First-principles data

CaTa<sub>2</sub>O<sub>6</sub> (calcium metatantalate) in Imm2
functional: DFT (PBEsol)
cell volume per atom: 13.0 Å^3/atom
experiment: CaTa2O6 (Pnma): volume 12.41 Å³/atom (diffraction)

Mo<sub>3</sub>As in Pm-3n, fixed Nb<sub>3</sub>As cell
functional: PBEsol+DMFT
maximum dynamically screened moment of a d shell in the paramagnetic state: 0.106 μ_B
max. instantaneous d moment: 1.786 μ_B
quasiparticle mass renormalisation: 1.124

PbGe<sub>4</sub>C in P3m1
functional: DFT-LDA
density of states N(E) averaged over approximately E<sub>F</sub> ± 0.2 eV: 0.324 states/eV per atom

TiNb<sub>3</sub>S<sub>8</sub> in C2/m
functional: rVV10
bulk modulus B: 47 GPa

ScZrW<sub>4</sub> in F-43m
functional: PET-OMAD-S (machine-learned potential)
G<sub>VRH</sub>: 75.02 GPa
VRH-averaged elastic modulus E: 199.9 GPa
elastic tensor component C<sub>11</sub>: 283.5 GPa
elastic tensor component C<sub>12</sub>: 156.9 GPa
elastic tensor component C<sub>44</sub>: 84.02 GPa
Voigt-Reuss-Hill Poisson ratio ν<sub>VRH</sub>: 0.333

LaCu<sub>2</sub>AsP in I4mm
functional: DFT (PBEsol)
min. optical phonon freq. at Γ (imag. as negative): 83.75 cm⁻¹
basal-plane ρ<sub>e</sub>-ph at 300 K: 39.42 μΩ·cm
phonon-limited resistivity along the c axis at 300 K: 17.75 μΩ·cm
λ<sub>e</sub>-ph: 0.449
mean free path of electrons at 300 K: 6.310 nm

RbKF<sub>2</sub> in Fm-3m
functional: revPBE0
min. optical phonon freq. at Γ (imag. as negative): 99.32 cm⁻¹

NiGe<sub>2</sub> (nickel digermanide) in Fm-3m
functional: DFT (PBEsol)
enthalpy of formation: -0.23 eV per atom

GeSe (germanium monoselenide) in Cmcm
functional: r²SCAN+rVV10
remark: without LO-TO splitting
ω<sub>max</sub>(Γ): 323 cm⁻¹
experiment: GeSe (gamma, hexagonal layered, P63mc): highest zone-centre phonon 269 cm⁻¹ (Raman spectroscopy)

rock-salt aluminium arsenide in Fm-3m
functional: HSE06 hybrid DFT
cell volume per atom: 18.1 Å^3/atom
experiment: AlAs (F-43m): volume 22.67 Å³/atom (diffraction)

Rb2ZnCl4 in I4/mmm
functional: G0W0+BSE
lowest direct exciton binding energy: 1.120 eV
first bright exciton energy E<sub>X</sub>: 5.589 eV
refractive index at 589 nm including excitonic effects: 1.696

LiSb3O4I2 in Amm2
functional: AK13
calculated direct gap E<sub>g</sub>,dir: 2.619 eV